{"formula": "2H delafossite CuO2Y", "case": "+1.2% (10-10) biaxial strain", "xc": "HSE06 hybrid DFT", "calculated minimum direct energy gap [eV]": 4.123}
{"formula": "Bi3KMg4", "sg": "R-3m", "xc": "HSE06 hybrid DFT", "calculated minimum direct energy gap [eV]": 0.472, "directionally averaged hole effective mass (harmonic mean) [m0]": 0.144}
{"formula": "foordite (tin niobate)", "case": "under uniaxial strain of -3.6% in the [100] direction", "xc": "DFT-LDA", "calculated minimum direct energy gap [eV]": 1.769}
{"formula": "Ac2HfN2S2", "sg": "I4/mmm", "case": "under uniaxial strain of +3% in the [001] direction", "xc": "DFT (PBEsol)", "calculated minimum direct energy gap [eV]": 0.906}
{"formula": "SrGaAlSe4", "sg": "P4/nbm", "xc": "HSE06 hybrid DFT", "calculated minimum direct energy gap [eV]": 3.080}
{"formula": "CaPTeY", "sg": "R3m", "xc": "HSE12", "calculated minimum direct energy gap [eV]": 2.484, "directionally averaged hole effective mass (harmonic mean) [m0]": 0.265}
{"formula": "Ruddlesden–Popper Li2Nb2O7Sr", "sg": "I4/mmm", "case": "-1% (001) biaxial strain", "xc": "HSE06 hybrid DFT", "calculated minimum direct energy gap [eV]": 3.525, "ΔE vs. the undeformed cell [meV per atom]": 2.719, "direction-averaged in-plane stress σip (positive for tension) [GPa]": -3.599}
{"formula": "COTe", "sg": "R3m", "xc": "QSGW", "calculated minimum direct energy gap [eV]": 6.539}
{"formula": "AuC12Cl8N5O3", "sg": "C2", "xc": "HSE06+D3(BJ)", "calculated minimum direct energy gap [eV]": 2.300}
{"formula": "β-tellurium(IV) oxide", "sg": "Pbca", "case": "external pressure of 4 GPa", "xc": "DD-r2SCANH", "calculated minimum direct energy gap [eV]": 3.700, "measured": "TeO2 (Pbca) at ambient pressure: optical gap = 3.7 eV (optical absorption)"}
{"formula": "BaO8Sb2Si", "sg": "C2/m", "xc": "BEEF-vdW", "calculated minimum direct energy gap [eV]": 2.320}
{"formula": "AlCr", "sg": "Fd-3m", "case": "+1.5% (110) biaxial strain", "xc": "DFT (PBEsol)", "calculated minimum direct energy gap [eV]": 0.557}